Pr4Pd10In21 (C2/m): theory against experiment

Volume: expt.: 20.92 Å³/atom (diffraction) | calculated: DFT-r2SCAN 21.51 Å³/atom